We ran PBEsol on Zn₂SiMoO₇ in No. 8 (keeping the Cd₂SiMoO₇ lattice) and found that its theoretical band gap is 2.60 eV.

When MgCoO₂ in No. 166 is calculated with PBE, the mass density is 5.032 g cm⁻³, the mean NN distance is 2.106 angstrom, the a-axis lattice constant is 2.977 angstrom, the c-axis length is 14.86 angstrom and the average of the 6 shortest interatomic distances from the Co site is 2.146 angstrom.

When CdHg₂Te₃ in No. 44 (-1% equibiaxial strain in (010)) is calculated with PBEsol, the a-axis lattice constant is 4.565 angstrom, the lattice parameter b is 13.94 angstrom, the c-axis length is 6.433 angstrom, the mass density is 7.271 g cm⁻³, the mean NN distance is 2.806 angstrom and the smallest first-neighbour distance of tellurium is 2.801 angstrom.

We ran r²SCAN on rock-salt TiN in Fm-3m and found that its D(E) averaged from about 0.2 eV below to about 0.2 eV above E_F is 0.409 states/eV per atom and its Fermi-surface average of v_F is 7.265 10⁵ m/s.

We ran PBE+D3(BJ) on ZnGePAs in I212121 (+1% uniaxial strain along [010]) and found that its theoretical minimum direct band gap is 0.514 eV.

When RuNiSi₄ in No. 166 (at 9 GPa) is calculated with r²SCAN, the mean atomic volume is 13.3 A^3/atom.

When platinum monobismuthide (PtBi) in No. 194 (keeping the MnBi lattice) is calculated with PET-OMat-S (machine-learned potential) (remark: without LO-TO splitting), the highest optical phonon frequency at Γ is 146 cm-1.

When Pd₃Fe in No. 221 (keeping the Ni₃Fe lattice) is calculated with MACE-MPA-0 (machine-learned potential), the Voigt–Reuss–Hill shear modulus is 190.8 GPa, the isotropic Young's modulus in the Voigt–Reuss–Hill (VRH) scheme is 518.2 GPa, the elastic tensor component C11 is 776.2 GPa, the elastic tensor component C12 is 525.1 GPa, the elastic tensor component C44 is 252.6 GPa and the ν_VRH is 0.358.

When Y₂BiO₂ in No. 139 (-0.75% equibiaxial strain in (001)) is calculated with PBEsol (remark: without LO-TO splitting), the highest optical phonon frequency at Γ is 545 cm-1.

When YSc₂N₃ in No. 71 (at 6 GPa) is calculated with vdW-DF (remark: doubtful: so small a gap may close between the k-points), the theoretical band gap is 0.09 eV.

When cubic BaFeO3 in Pm-3m is calculated with PBEsol, the mass density is 6.813 g cm⁻³, the mean NN distance is 2.105 angstrom, the a-axis lattice constant is 3.888 angstrom and the average of the 12 shortest interatomic distances from the Ba site is 2.749 angstrom. Measurements on BaFeO3 (Pm-3m) find a = 3.97 Å (cubic perovskite, powder). Measurements on BaFeO3 (perovskite type) find a density of 6.303 g/cm³ (X-ray cell volume).

When GaN in P63/mmc is calculated with LDA (remark: without LO-TO splitting), the highest optical phonon frequency at Γ is 798 cm-1. In experiments on GaN (F-43m), the highest zone-centre phonon is 552 cm⁻¹.

When GeSi₃O₈ in No. 12 is calculated with rigid-ion Morse (force field), the mean atomic volume is 8.6 A^3/atom.

We ran PBE on ScInN₂ in No. 156 and found that its B_0 is 129 GPa.

We ran PBEsol on Fe₂GaP in No. 4 (+1.5% equibiaxial strain in (001)) and found that its net spin moment is 0.50 μB/atom.

When Au₂Pb in No. 227 is calculated with PBEsol (remark: without LO-TO splitting), the highest optical phonon frequency at Γ is 185 cm-1.

When MgAl in Fd-3m is calculated with PET-OMAD-S (machine-learned potential), the formation energy per atom is 0.05 eV/atom.

We ran PBE on AuMnSb in No. 119 and found that its D(E) averaged from about 0.4 eV below to about 0.4 eV above E_F is 0.286 states/eV per atom and its largest atomic spin magnetic moment is 4.110 Bohr magnetons. When AuMnSb (F-43m) is measured, the ordered moment is 4.2 μB (for Mn).

When SnZnO₂ in No. 99 is calculated with PBE+D3(BJ) (remark: doubtful), the electron effective mass m* is 0.32 m₀.

When magnesium silicon nitride (MgSiN₂) in No. 160 (-1.5% equibiaxial strain in (0001)) is calculated with AM05 (remark: doubtful), the electron effective mass m* is 0.27 m₀.

When TiMoAl₂ in No. 38 is calculated with SevenNet-l3i5 (machine-learned potential), the formation energy per atom is -0.23 eV/atom.

When SnGe₃O₈ in No. 12 is calculated with rev-vdW-DF2, the electron effective mass m* is 0.18 m₀.

When Mo₆C₅ in No. 12 is calculated with PBE, the formation energy per atom is -0.02 eV/atom.

We ran PBEsol on TaSi in No. 65 and found that its D(E) averaged from about 0.2 eV below to about 0.2 eV above E_F is 0.407 states/eV per atom and its Fermi-surface average of v_F is 8.332 10⁵ m/s.